* Pd₄InSn₂Sb (space group I4/mmm, #139): PET-OMat-S (machine-learned potential) formation energy -0.25 eV per atom
* C₂₈H₃₀O₂S₂ (space group P-1, #2), at 1 GPa: PET-MAD-S 1.6+D3(BJ) (machine-learned potential) (remark: without LO-TO splitting) highest zone-center phonon 3188 cm⁻¹
* GaBr₂I (space group P6₃/mmc, #194): SevenNet-l3i5 (machine-learned potential) volume 40.3 Å³ per atom
* CeRu₂As₂ (space group I4/mmm, #139): DFT-LDA magnetic moment 0.05 μB per atom; vs lab value: saturation moment per atom = 0.234 μB (powder, in a saturating field, along c, 2 K, high-field magnetisation along the easy axis)